Calculated properties

formula	symmetry	system	theory	remark	result	expt.
low cristobalite (SiO2)	-	-0.75% biaxial strain in the (001) plane	PBEsol	-	mean electronic relative permittivity 2.277; long-wavelength refractive index (mean over directions) 1.509; birefringence (extraordinary less ordinary index) -0.003	unstrained SiO2 (P41212): electronic permittivity 2.2 (along c); unstrained SiO2 (cristobalite, P41212): refractive index 1.49 (at 589 nm, mean index); unstrained SiO2 (α-cristobalite, P41212): size of the birefringence 0.003 (at 589 nm, approximate value)
cubic In4As3N	No. 215	on the lattice of In4P3N	rVV10	doubtful	density of states within about 0.2 eV of the Fermi level 0.096 states/eV per atom	-
trigonal LiNiO6Br	No. 149	-	PBE	doubtful	formation energy -0.36 eV/atom	-
Sn4SeTe7	P3m1	-	rev-vdW-DF2	-	density 6.462 g/cm³; mean distance to the nearest neighbour 3.041 Å; lattice constant a 4.134 Å; lattice constant c 25.12 Å; mean distance from the Sn site to its 6 nearest neighbours 3.075 Å	-
cubic LiSc	No. 221	-	PET-MAD-S 1.6 (machine-learned potential)	-	shear modulus (Hill average) 22.28 GPa; Young's modulus (Hill average) 58.94 GPa; elastic constant C11 74.10 GPa; elastic constant C12 46.02 GPa; elastic constant C44 30.37 GPa; Poisson's ratio (Hill average) 0.323	-
ilmenite CdSnO3	-	-	LDA	-	calculated band gap 1.13 eV	band gap 3.07 eV (ilmenite)
monoclinic InGaAl2O6	No. 8	+4.5% biaxial strain in the (100) plane, other dimensions held	PBEsol	doubtful	hole mass (harmonic mean over directions) 3.284 m_e	-
2H delafossite CuGaO2	-	+2% biaxial strain in the (0001) plane	r²SCAN+D3(BJ)	doubtful	hole mass (harmonic mean over directions) 3.353 m_e	-